DFT results

compound, space group, case, observed, theory, remark, calculated smallest direct gap [eV]
K3AlP2, Ibam, "under biaxial strain of +2.4% in the (001) plane, other dimensions fixed", -, DSH, -, 1.829
Hf2PtSe6, P-3m1, -, -, HISS, -, 1.952
Rb2TaNbO6, R3m, -, -, DD-r2SCANH, -, 4.096
MgRuGe2O6, C2/m, -, -, DFT-HSE06, doubtful, 1.799
Mg2GeSiAs4, I-4, -, -, DFT-r2SCAN, -, 1.627
Cs3RbAs4H4, P1, under 3 GPa, -, DD-RSH-CAM+SOC, -, 1.586
C3ClN, P21/m, -, -, r2SCAN+rVV10+SOC, -, 4.005
CaAgSeCl, R-3m, -, -, HSEsol, -, 2.485
zircon-type LuVO4, I41/amd, +2.4% uniaxial strain along [001], unstrained LuVO4 (I41/amd): band gap 3.87 eV (luminescence excitation spectra), DD-r2SCANH, -, 5.365
lutetium(III) oxide, Pnma, -, "Lu2O3 (cubic, Ia-3): band gap 5.8 eV", B3LYP+SOC, -, 4.783
KNaTiF6, P312, (10-10) in-plane biaxial strain of +1%, -, DD-RSH-CAM, -, 12.60
LN, P4mm, -, "LiNbO3 (R3c): smallest direct gap 4.0 eV (single crystal, 298 K, direct transition)", GW (G0W0 from PBEsol), -, 4.441